DFT results

Compound	Space group	Case	Method	Remark	Computed band-gap energy [eV]	measured
orthorhombic Ti$_{3}$Nb$_{2}$ZrGe$_{2}$Si	Amm2, #38	-	LDA	-	0.0	-
ZrSi2	P21/m	-	r²SCAN+SOC	-	0.0	ZrSi2 (phase not stated): band gap = 0 eV (metallic, no gap)
monoclinic Pd$_{2}$SeS$_{3}$	Pc, #7	ultrathin sheet, 3 ML	HISS	-	1.6	-
Pd2AsSe	P21/c	(001) surface, 5.7 Å film	r²SCAN+rVV10	-	0.0	-
monoclinic KRbN$_{4}$(010)	C2/m, #12	8.9 Å slab	HSE	-	0.0	-
AlPd$_{4}$Sc$_{5}$	-	(101) slab, ≈10-Å-thick layer, film plane {510} in the underlying cubic frame, outermost Pd exchanged for Rh	HSE	-	0.0	-
trigonal BiHgRbBr$_{6}$(11-20)	P312, #149	14.6 Å slab	HSEsol	-	3.6	-
rhombohedral YLaSeS(11-20)	R3m, #160	16.1 Å slab	r²SCAN+SOC	-	0.0	-
orthorhombic Cd$_{3}$Mg$_{2}$Te$_{5}$(100)	Imm2, #44	6.9 Å slab	HISS	-	3.0	Cd0.6Mg0.4Te (alloy, F-43m): band gap = 2.35 eV (film, 5 K)
rhombohedral Ga$_{2}$InB$_{2}$Sb$_{5}$	R3m, #160	-	HSE	doubtful	0.2	-
NaScS2	R-3m	-	HSE	-	2.7	-
cubic K$_{2}$SCl$_{6}$	Fm-3m, #225	-	DD-r²SCANH	-	3.9	-
tetragonal actinium oxychloride	P4/nmm, #129	-	r²SCAN	-	4.8	-
monoclinic AgNiSe$_{3}$(010)	C2/m, #12	17.3 Å slab	GGA-PBEsol	-	0.0	-
trigonal Fr$_{3}$HBr$_{2}$	P-3m1, #164	-	DD-r²SCANH+SOC	-	5.0	-
monoclinic KAs$_{2}$	C2/m, #12	-	HSE	-	1.1	-